Calculated properties

Calculations on neutral H in an interstitial position in WMnGa2O8 (space group Cmmm, no. 65) (24-site supercell) with N12 yield a calculated HOMO-LUMO energy gap ΔE_HL of 0.401 eV. Calculations on the (110) face of Ga2PdMn (space group P4/mmm, no. 123) (5.9 Å thick) with DFT (LDA) yield a net spin moment of 0.75 μ_B/atom. With MGGAC, we obtain for the (11-20) face of delafossite AgScO2 (4.8 Å thick) a calculated band gap of 2.63 eV. Measurements on bulk AgScO2 (R-3m) find an optical gap of 3.8 eV (powder, diffuse reflectance). With DFT-PBEsol, we obtain for a slab cut parallel to the (11-20) plane of RbBS2 (around 8 angstroms thick, outermost rubidium swapped out for cesium) a mean nearest-neighbour (NN) spacing of 2.171 Å, a separation of the outermost nuclei along the surface normal of 6.827 Å and a d_NN between a substituted site and the rest of the film of 3.241 Å. With DFT-HSE06, we obtain for the (001) face of α-V2Cu3O8 (6.1 Å thick) a net spin moment of 0.23 μ_B/atom. Calculations on the (100) face of AlAg2 (space group P4/nmm, no. 129) (5.7 Å thick) with WC (remark: doubtful: it includes the strain energy of another functional's geometry) yield an E_surf of 0.95 J/m². With DFT-PBEsol, we obtain for neutral antisite Ga on the Mg sublattice in Ga6ZrMg (space group P4/mmm, no. 123) (32-site supercell) a density of states within about 0.4 eV of the Fermi energy of 0.374 states/eV per atom. With PET-OMat-S (machine-learned potential), we obtain for Cd9YCe2 (space group Immm, no. 71) an aggregate shear-wave velocity V_S of 1.627 km/s and a Debye temperature Θ_D from the average sound velocity of 187.3 K. Calculations on a slab cut parallel to the (0001) plane of Sn2Sc6O (~10 Å thick, indexed on the ordered crystal's axes, outermost Sc replaced by Y) with DFT-PBEsol yield an electron work function of 3.46 eV. With DFT-r2SCAN, we obtain for the (10-10) face of Al3AuRh2Zr3 (space group P-62m, no. 189) (18.8 Å thick) a calculated band gap of 0.00 eV. With MACE-MPA-0 (machine-learned potential), we obtain for a neutral Ge vacancy (next to 4 Si) in SnSi2Ge3 (space group P63mc) (36-atom cell, from the pure elements) a formation energy E_f of 2.12 eV. With vdW-DF, we obtain for the (11-20) face of CrTl2NaCl6 (space group P-3m1, no. 164) (13.8 Å thick) a net spin moment of 0.30 μ_B/atom.